crystal, space group, system, method, volume per atom [Å³/atom], experimental value
apatite-type Sr5(PO4)3F, -, -, r2SCAN, 14.2, volume = 14.05 Å³/atom (diffraction)
inverse perovskite La3InO, -, -, r2SCAN, 26.3, -
rhombohedral As2Te2S, "R-3m, No. 166", -, r2SCAN+rVV10, 25.7, -
rhombohedral SrSn3S4, "R-3m, No. 166", -, r2SCAN+rVV10, 25.2, -
orthorhombic NaSi2P3, "Cmc21, No. 36", -, r2SCAN+rVV10, 20.7, -
rock-salt ZrB, "Fm-3m, No. 225", -, r2SCAN, 14.8, -
cubic Sc3AlO, "Pm-3m, No. 221", -, r2SCAN, 16.7, -
monoclinic Ag2CuCoO4, "P2/m, No. 10", non-spin-polarized, r2SCAN+U+rVV10, 11.2, -
hexagonal NbSe2, "P63mc, No. 186", -, vdW-DF3-opt2, 21.5, NbSe2 (P-6m2): volume = 22.24 Å³/atom (diffraction)
tetragonal ordered Mg0.2Zn0.8Te, "I-4, No. 82", -, HSE06, 29.9, -
orthorhombic YAu3Ga2, "Pnma, No. 62", -, r2SCAN, 19.6, -
tetragonal CsReO4, "I41/a, No. 88", -, r2SCAN, 21.4, -
monoclinic SrHfGeO5, "C2/c, No. 15", -, r2SCAN, 14.0, -
orthorhombic Lu2Ir3Si5, "Ibam, No. 72", -, r2SCAN, 16.1, -
LiFeP, P4/nmm, -, PBEsol, 12.9, -
rhombohedral Ni3Se2, R32, -, r2SCAN, 14.8, volume = 15.21 Å³/atom (diffraction)
β-GaSe, -, -, r2SCAN+rVV10, 24.6, volume = 24.13 Å³/atom (diffraction)
monoclinic ordered Ta0.3Nb0.7, "C2/m, No. 12", -, r2SCAN, 18.0, -
monoclinic NiPdSn2, "P21/m, No. 11", -, r2SCAN, 18.2, -
hexagonal KBaSb, "P-62m, No. 189", -, r2SCAN+rVV10, 40.1, -
cubic ordered HgSe0.25S0.75, "P-43m, No. 215", -, r2SCAN+rVV10, 26.4, -
monoclinic Cu2HgGeSeS3, "Cm, No. 8", -, r2SCANh, 20.6, -
tetragonal Sm2MgGe2, "P4/mbm, No. 127", -, r2SCAN, 23.5, -
rhombohedral ZnAl10O16, "R3m, No. 160", -, r2SCAN, 9.3, -